PBEsol predicts that NaCl-type cesium chloride has a mean atomic volume of 40.9 Å³ per atom. Measurements on it find a volume of 43.24 Å³/atom (diffraction).
PBEsol predicts that ZnCd2MgO4 (P3m1) has a mean atomic volume of 13.9 Å³ per atom.
PBE predicts that CuO (P42/mmc) has a mean atomic volume of 11.2 Å³ per atom. Measurements on CuO (C2/c) find a volume of 10.13 Å³/atom (diffraction).
PBE gives Sc2BN3 (I4/mmm) a mean atomic volume of 10.8 Å³ per atom.
SevenNet-l3i5 (machine-learned potential) predicts that Fe3Mn (P4/mmm) (under biaxial strain of +2% in the (110) plane) (remark: doubtful: it relaxed to a cell whose proportions differ from the given one's by over 8%) has a mean atomic volume of 11.1 Å³ per atom.
vdW-DF-C09 gives Ge5HfN8 (Pm) a mean atomic volume of 13.3 Å³ per atom.
LDA predicts that CdZn9 (Amm2) (at 2.5 GPa) has a mean atomic volume of 13.9 Å³ per atom.
PBE+D3(BJ) gives AlB5N6 (P-62m) a mean atomic volume of 9.7 Å³ per atom.
MACE-MPA-0+D3(BJ) (machine-learned potential) predicts that BiSbTe3 (C2/m) (C2/m atomic arrangement with 56% mixed pairs) has a mean atomic volume of 32.8 Å³ per atom.
PBE gives AlIn3O6 (R3) a mean atomic volume of 11.9 Å³ per atom.
PBE+D3(BJ) gives Mo2SSe2Te (P3m1) (under biaxial strain of +1.5% in the (0001) plane) a mean atomic volume of 20.6 Å³ per atom.
PBE gives hexagonal vanadium disilicide (uniaxial strain ∥ [11-20]: -0.8%) a mean atomic volume of 12.8 Å³ per atom. Experiment gives unstrained VSi2 (P6422) a volume of 12.82 Å³/atom (diffraction).